DFT-r2SCAN predicts that Tl2Ga2AlAs5 (space group #160) (at the lattice parameters of Tl2Ga2AlSb5) has a mean NN distance of 2.671 angstrom and an avg. NN distance at the As site (4 neighbors) of 2.758 angstrom.
DFT-HSE06 predicts that ordered Mg0.75Zn0.25Te (space group #215) (under biaxial strain of +3% in the (111) plane) has a calculated direct band gap of 2.421 eV.
DFT-PBEsol predicts that NaTlSe2S (space group Cm) has a compression modulus of 23 GPa.
DFT-r2SCAN predicts that Bi2Te2O7 (space group #12) (uniaxial ε_[100] = +2%, ε⊥ = 0) has a mean NN distance of 2.011 angstrom, a shortest Te nearest-neighbour distance of 1.894 angstrom and a distance from Te to its farthest first-shell neighbor of 2.244 angstrom.
DFT-r2SCAN predicts that SrRh3Sn2 (space group #183) has a formation energy per atom of -0.60 eV atom⁻¹.
SevenNet-0 (machine-learned potential) predicts that TaV4CN4 (space group P3m1) has an average volume per atom of 9.4 Å³/atom.
PET-OMAD-S+D3(BJ) (machine-learned potential) predicts that BeZn4S5 (space group #119) has a formation energy per atom of -0.92 eV atom⁻¹.
DFT-r2SCAN predicts that CaMg2NP (space group #123) has a ρ of 2.684 g cm⁻³, a mean NN distance of 2.319 angstrom, a unit-cell edge length a of 4.181 angstrom, a length of lattice vector c of 4.730 angstrom and an avg. NN distance at the P site (12 neighbors) of 3.090 angstrom.
DFT-r2SCAN predicts that Cd2HgZnSe4 (space group #8) (remark: without LO-TO splitting) has a highest phonon wavenumber at q = 0 (without LO–TO splitting) of 205 cm^-1.
DD-RSH-CAM predicts that CsTl2NbSe4 (space group #121) (at the lattice parameters of RbTl2NbSe4) has a calculated direct band gap of 3.046 eV.
DFT-HSE06 gives Cd4SSe2Te (space group #115) a calculated direct band gap of 1.399 eV.
DFT-PBEsol gives SnGe4 (space group R3m) (-0.8% uniaxial strain along [0001]) (remark: without LO-TO splitting) a highest phonon wavenumber at q = 0 (without LO–TO splitting) of 276 cm^-1.
r2SCAN+SOC gives Na2LuScSeS3 (space group #6) an average volume per atom of 21.5 Å³/atom.
DFT-r2SCAN predicts that fluorite-type LaH2 (space group Fm-3m) (+2% biaxial strain in the (110) plane) has a resistivity ρ at 300 K of 23.7 μΩ-cm. In experiments on unstrained LaH2 (Fm-3m), the resistivity is 30 μΩ cm (295 K).
DFT-r2SCAN predicts that Sc2InAlN4 (space group #160) (under biaxial strain of +2.25% in the (0001) plane) has an average volume per atom of 11.4 Å³/atom.
optB88-vdW predicts that CoSn2 (space group #225) has a density of states within about 0.2 eV of the Fermi energy of 0.667 states/eV per atom and a mean carrier speed at the Fermi energy of 4.914 10⁵ m/s.